crystal, symmetry, case, expt., method, remark, result
Mg3GeSi4N8, #5, "neutral V_Si (site 1 of 3), 32-atom cell", -, r2SCAN, doubtful, theoretical widest DOS gap near the Fermi level EF 0.560 eV
HfNb3CN2, #44, -, -, PBEsol, -, ΘD (elastic) 570.7 K
Cd3HgTe4, #156, "neutral V_Cd (site 2 of 3), 32-atom cell", "Cd0.75Hg0.25Te (alloy, F-43m): optical gap = 1.15 eV (film, electrodeposited as x = 0.72, annealed at 300 C with Hg loss, optical absorption)", r2SCAN+D3(BJ), -, theoretical widest DOS gap near the Fermi level EF 0.731 eV; theoretical ε(lowest unoccupied) − ε(highest occupied) 0.000 eV
GeCu2O4, Fddd, "Ta substituting for Ge, 1 in 4", -, r2SCAN, not the ground state, lattice parameter along the a axis 7.968 Å; cell length b 7.975 Å; lattice parameter c 9.824 Å; average distance from the dopant site to its 4 nearest neighbors 1.865 Å; per-atom volume change ΔV/V0 3.944 %
Y3PBi2, #164, "neutral P_Bi, 24-atom cell", -, r2SCAN, -, N(E) within ~0.4 eV of EF 0.173 states/eV per atom
Na2Li2RuO4, #12, -, -, r2SCANh, not the ground state, theoretical widest DOS gap near the Fermi level EF 1.822 eV; theoretical ε(lowest unoccupied) − ε(highest occupied) 1.822 eV; largest on-site spin moment 1.312 μB
La2PdCu3Ge4, P-4m2, "neutral Cu vacancy (5-fold site), 30-atom cell", -, r2SCAN, -, N(E) within ~0.4 eV of EF 0.439 states/eV per atom
elpasolite-type K2LiFeF6, -, "neutral V_Fe, 40-atom cell, from the pure elements", -, PBEsol, -, formation energy E_f 7.7 eV
TiVNi2Si2Ge2, #69, -, -, LDA, doubtful: it includes the strain energy of another functional's geometry, mixing energy relative to TiVNi2Si4 and TiVNi2Ge4 in the I4/mmm structure 21.32 meV per atom
Co3NiCu3(100) surface, #107, 5.0 Å film, -, r2SCAN, -, N(E) within ~0.2 eV of EF 0.685 states/eV per atom; DOS spin polarization near EF -50.26 %; largest on-site spin moment 2.080 μB
KBaSb(11-20) surface, #194, 8.9 Å film, -, WC, doubtful: it includes the strain energy of another functional's geometry, surface energy per unit area 0.4 J m⁻²
PdCuSn, #129, -, -, r2SCAN, -, theoretical band-gap energy 0.0 eV
Na2LaSbTeS3, #6, -, -, r2SCAN+D3(BJ)-ATM, -, E_form -1.4 eV atom⁻¹
SO3 (sulphur trioxide), #14, -, -, HSE06+D3(BJ), -, theoretical widest DOS gap near the Fermi level EF 7.778 eV; theoretical ε(lowest unoccupied) − ε(highest occupied) 7.778 eV
ZrTi3Pd4In2Sb2, #5, -, -, HSE06, -, V/N 20 Å3/atom
Sr2CoWO6 (strontium cobalt tungstate), #14, -, -, WC, doubtful, theoretical widest DOS gap near the Fermi level EF 0.818 eV
Sr2Cu4GaSn3, #115, "neutral V_Cu (site 1 of 3), 30-atom cell", -, r2SCAN+SOC, -, N(E) within ~0.4 eV of EF 0.428 states/eV per atom
Au2Ag3, C2/m, "(001) surface, 9.1 Å film", -, PBEsol, -, N(E) within ~0.2 eV of EF 0.318 states/eV per atom
Cu2InSe2S, Cc, "(010) surface, 5.9 Å film", -, HSE12s, doubtful: it includes the strain energy of another functional's geometry, surface energy per unit area 0.5 J m⁻²
Cr3Si-type Ta3Pt, -, -, -, PBEsol, -, V/N 17 Å3/atom
Sc5Ir4Ga, #123, -, -, PET-OMAD-S (machine-learned potential), -, E_form -0.9 eV atom⁻¹
Ga3Al2Sb5, C2, "(100) surface, 4.8 Å film", "Al0.4Ga0.6Sb (alloy, F-43m): band gap = 1.16 eV (300 K, cast ingot, p-type 8.6e17 to 2.8e18 cm-3, optical)", HISS, -, theoretical Eg (direct) 0.398 eV
Sr3V2O8, R-3m, "Ce substituting for V, 1 in 4", "undoped Sr3V2O8 (R-3m): band gap = 3.75 eV (powder, UV-vis diffuse reflectance)", DD-r2SCANH, "doubtful: differences from other cells or methods may come from unequal k-meshes, smearings or other settings", theoretical widest DOS gap near the Fermi level EF 2.487 eV; total spin moment ms of the cell 0.500 μB; largest on-site spin moment 0.156 μB
La4InTe3(100) surface, #139, 12.8 Å film, -, PBEsol, -, vacuum work function 3.2 eV
HfZrTa2Se8, #8, "vanadium at the tantalum position (site 2 of 2), 1 in 4", -, rVV10, -, substitution energy E_sub 0.2 eV
In7GaSe8, Cm, -, -, r2SCAN+D3(BJ), -, theoretical Eg (direct) 0.858 eV
rhombohedral LaAlO3, R-3c, "Ru substituting for Al, 1 in 8", -, r2SCAN, -, lattice parameter along the a axis 5.420 Å; lattice parameter c 13.13 Å; average distance from the dopant site to its 6 nearest neighbors 2.019 Å; per-atom volume change ΔV/V0 2.099 %
HfPdIn, #157, -, -, PBEsol, -, N(E) within ~0.4 eV of EF 0.498 states/eV per atom
Zr2NbVN4, #1, -, -, PBEsol+DMFT, -, largest local d moment surviving at long times in the paramagnet 0.477 μB; maximum short-time (τ = 0) d-shell moment 1.794 μB; QP mass enhancement 1.475
CoNi2Cu(110) surface, #123, 5.2 Å film, -, HSE12s, "doubtful: the cells may be in different spin or electronic states, so their differences needn't come from the stated change", N(E) within ~0.2 eV of EF 0.233 states/eV per atom; DOS spin polarization near EF 7.98 %; largest on-site spin moment 2.299 μB
Pb2CdS3, P-3m1, -, -, r2SCAN, -, theoretical widest DOS gap near the Fermi level EF 1.046 eV; theoretical ε(lowest unoccupied) − ε(highest occupied) 1.046 eV
Ta4NbC5(001) surface, #87, 8.9 Å film, -, v2-sregTM, doubtful, N(E) within ~0.2 eV of EF 0.293 states/eV per atom